tetragonal LaScGa2 (P4/mmm, No. 123), uniaxial [001] strain of +1%; r2SCAN; lowest zone-center optical phonon frequency (negative if imaginary): 82.66 1/cm
monoclinic Be2Cd2Se3S (Cm, No. 8); HSE06; average electron effective mass: 0.20 m_e
tetragonal Zr2Si (I4/mcm, No. 140); r2SCAN; V/N: 19 A^3/atom [experiment: volume 19.29 Å³/atom (diffraction)]
tetragonal MgCd2ZnTe4 (P-42m, No. 111); PET-OMAD-S (machine-learned potential) (remark: without LO-TO splitting); maximum zone-center phonon frequency (no LO-TO splitting): 252 1/cm
hexagonal MnPd5 (P-62m, No. 189); SevenNet-0 (machine-learned potential) (remark: not the ground state); E_f: -0.1 eV per atom
α-Sn (Fd-3m); HSE06; calculated band gap: 0.0 eV [experiment: band gap 0 eV (at an unstated temperature)]
Hg3In3As2PSe3 (Cm); HSEsol; V/N: 27 A^3/atom
tetragonal MgAs2 (I4_122, No. 98); PBEsol+D3; average electron effective mass: 0.12 m_e
tetragonal KNaCdSnS4 (I-4, No. 82); vdW-DF-cx (remark: doubtful: it relaxed to a cell whose proportions differ from the given one's by over 8%); V/N: 26 A^3/atom
wolframite-type GaTaO4; B3LYP; calculated band gap: 5.4 eV [experiment: band gap 4.61 eV (powder, diffuse reflectance)]
ZrHfNbN3 (P3m1), -2.25% biaxial strain in the (0001) plane; PET-OMat-S (machine-learned potential) (remark: without LO-TO splitting); maximum zone-center phonon frequency (no LO-TO splitting): 531 1/cm
tetragonal SrMgAg5 (I-4m2, No. 119), uniaxial [001] strain of +1.5%; r2SCAN (remark: without LO-TO splitting); maximum zone-center phonon frequency (no LO-TO splitting): 243 1/cm